First-principles data

At the DFT (r2SCAN) level, half-Heusler NiMnSb shows a density of states within about 0.2 eV of the Fermi level of 0.290 states/eV per atom, a mean Fermi velocity of 7.716 10⁵ m/s, a spin polarisation near the Fermi level of 56.49 % and a largest spin moment on one atom of 3.880 μB. In the lab, it shows an ordered moment of 3.85 μB (for Mn, XMCD sum rules).